DFT results

formula	space group	case	theory	result	measured
LiGe	I41/a	-	DFT-PBEsol	volume per atom 16.8 Å³ per atom	volume 17.23 Å³/atom (293 K, diffraction)
ScRu2Al	P4/mmm	-	DFT-r2SCAN	formation energy -0.63 eV/atom	-
MoBr2F	C2/m, No. 12	-	rev-vdW-DF2	magnetization M 0.00 μB/atom	-
TiCuKTe3	C222_1, No. 20	-	DFT-r2SCAN	formation energy -0.78 eV/atom	-
K8Li5Be7AlF30	Pmm2	-	r2SCAN+rVV10	magnetization M 0.00 μB/atom	-
PtLi3Si	R3m, No. 160	-	DFT-PBEsol	magnetization M 0.00 μB/atom	-
InI	Pm-3m, No. 221	-	r2SCAN+rVV10 with independent particles and HSE06's gap, at long wavelengths	IPA birefringence Δn(0) in the static limit 0.000; static refractive index in the independent-particle approximation 2.83	-
LiTeF5	C2, No. 5	-	DFT (LDA)	volume per atom 13.3 Å³ per atom	-
Ga2Cs2As2O7	P-3m1, No. 164	-	DFT-HSE06	computed band-gap energy 5.47 eV	-
TaHf4N5	R-3m, No. 166	-	DFT-r2SCAN	D_calc 14.10 g/cm³; energy above the convex hull of competing phases 103 meV atom⁻¹; cohesive energy Ec 7.48 eV/atom; density of states at the Fermi level 0.29 per eV per atom	-
AcCsO2	R3m, No. 160	-	DFT-PBEsol	D_calc 7.30 g/cm³	-
BeLiAs	P4/nmm, No. 129	-	DD-RSH-CAM with spin-orbit coupling	computed smallest vertical gap relative to the band gap Eg, both from DD-RSH-CAM 0.34 eV	-
Zn2CaAs2	P-3m1, No. 164	temperature: 300, grain: 50	Boltzmann equation in PET-MAD, on a structure that the potential relaxed and DFT didn't	average κL at 300 K (MLIP, BTE) 4.25 W/m·K; phonon thermal conductivity in the direction of highest conductivity at 300 K from Boltzmann transport calculations with an ML potential 4.81 W/m·K; κL along the lowest-κ direction at 300 K (MLIP, BTE) 3.12 W/m·K; MLIP-based Boltzmann-transport lattice thermal conductivity anisotropy (highest/lowest direction) at 300 K 1.54; average isotopically pure lattice thermal conductivity at 300 K (BTE, machine-learning potential) 4.29 W/m·K; mean relative phonon linewidth at 300 K (BTE, machine-learning potential) 2.4 %	-
In2Pt3Sr	P6/mmm, No. 191	-	DFT-r2SCAN	magnetization M 0.00 μB/atom	-
In4Cu4K	I4/m, No. 87	-	DFT-r2SCAN	volume per atom 23.0 Å³ per atom	-
YCaTe2	R-3m, No. 166	-	r2SCAN+rVV10	magnetization M 0.00 μB/atom	-
ScTi3Be2Si4	Cm	-	DFT-PBEsol	D_calc 3.88 g/cm³; density of states at the Fermi level 0.39 per eV per atom	-
UO2F2	R-3m, No. 166	-	DFT-r2SCAN	magnetization M 0.00 μB/atom	-
RbIn4Br5	P4/mmm	-	DFT-r2SCAN	formation energy -0.96 eV/atom	-
CuP4S3Br	P-1, No. 2	-	DFT-HSE06	computed direct band gap 3.11 eV	-
TlBH4	P4/nmm	-	r2SCAN+rVV10	formation energy -0.08 eV/atom	-
Tc4AcSi2	Cmmm, No. 65	-	DFT-PBEsol	clean-limit coherence length 60 nm; λ⟨ω²⟩ 365 meV²; superconducting gap variation over the Fermi surface 68 %; clean-limit London penetration depth 75 nm; logarithmic average phonon frequency ω_log 20.3 meV	-
VNaO3	R-3, No. 148	-	DFT-r2SCAN	volume per atom 11.3 Å³ per atom	VNaO3 (Cc): volume 13.74 Å³/atom (diffraction)
MnNi3O4	R-3m, No. 166	-	r2SCAN+U	formation energy -1.41 eV/atom	-